Computed values

GdPdAl in #62 | PBEsol+SOC | calculated E_gap 0.00 eV
Na₂SiSe₃ in #36, -1% (001) biaxial strain | HSE06 | calculated E_gap 3.25 eV
Li₇TaO₆ in #146, +1% (10-10) biaxial strain | GLLB-SC | hole effective mass mh* harmonically averaged over directions 1.480 m0
FeCl₂ in #166 | r²SCAN+rVV10 | D(E) averaged from about 0.2 eV below to about 0.2 eV above EF 0.698 states/eV per atom | average band velocity magnitude at EF 1.662 10⁵ m/s | DOS spin polarization near EF -100 % | maximum local spin moment 3.608 μ_B [observed: ordered moment 4.5 μB (rhombohedral, for Fe, neutron diffraction)]
TiCoPtZn in #119 | HSE06 (remark: doubtful: it includes the strain energy of another functional's geometry) | E_form -0.77 eV/atom
HfTa₂VC₃ in #160, -2% (0001) biaxial strain | r²SCAN | ε⊥ (normal to the (0001) plane) 1.391 %
Mo₄IrRhCu₂ in #123, -4.5% (001) biaxial strain | GAM | volume 13.7 Å³ per atom
Cu3Ag3In2 in R-3m | PET-OMat-S (machine-learned potential) | volume 16.8 Å³ per atom
KCoAu₃C₆N₆ in #149 | vdW-DF2 (remark: doubtful: the run may have ended in a false, metastable or unconverged electronic or spin state) | volume 19.4 Å³ per atom [observed: volume 18.54 Å³/atom (diffraction)]
Sc₃Au₅ in #123 | PBEsol | D(E) averaged from about 0.2 eV below to about 0.2 eV above EF 0.510 states/eV per atom
In₂Al₂BP₅ in #8, +2.4% (010) biaxial strain | B3LYP | calculated Eg^dir 2.079 eV
SnPb₂Si₁₃ in #111, +2.4% (001) biaxial strain | r²SCAN | ε⊥ (normal to the (001) plane) -1.917 %
Mn₂B₂Al MAB phase in #65 | PBEsol+DMFT | calculated E_gap 0.00 eV [observed: band gap 0 eV (metallic, no gap)]
GdNbS₄ in #15 | PBEsol | D_calc 4.967 g/cm^3 | average nearest-neighbor distance 2.440 angstrom | unit cell dimension a 7.718 angstrom | unit cell dimension b 13.33 angstrom | cell length c 6.084 angstrom | β (conventional cell) 126.1 degrees
In₅P₂As₃ in #119, -0.8% (110) biaxial strain | r²SCAN | strain energy per atom 0.968 meV atom⁻¹ | mean in-plane normal stress in the tension-positive convention -0.696 GPa
Sr2HgSn in Pm-3m | GAM (remark: doubtful: it includes the strain energy of another functional's geometry) | energy relative to the ordered Fm-3m structure 51.70 meV atom⁻¹
LiNbO3-type MgTiO₃, +1% (0001) biaxial strain | r²SCAN+rVV10 | volume 10.2 Å³ per atom [observed: unstrained MgTiO3 (R-3): volume 10.25 Å³/atom (diffraction)]
UCoAl in #189, +1.5% (0001) biaxial strain | r²SCAN (remark: doubtful) | D(E) averaged from about 0.2 eV below to about 0.2 eV above EF 0.739 states/eV per atom | DOS spin polarization near EF 6.33 %
Ru₂NiCuAl₆ in #38 | r²SCAN | D(E) averaged from about 0.2 eV below to about 0.2 eV above EF 0.447 states/eV per atom
Y2NiGa in P4/mmm | PBEsol | E_form -0.50 eV/atom
NaSrHfNbO6 in F-43m | HSE06 | calculated E_gap 4.01 eV
NaBaTiBiO₆ in #216, -1% (001) biaxial strain | BLYP (remark: doubtful) | conduction-band effective mass 0.35 m0
Si₈H₁₉AlCl₂N₂ in #4 | rev-vdW-DF2 | hole effective mass mh* harmonically averaged over directions 2.626 m0
AlB₃N₃P in #187 | HSE06 | calculated Eg^dir 1.289 eV | median of the optical transition energies 6.776 eV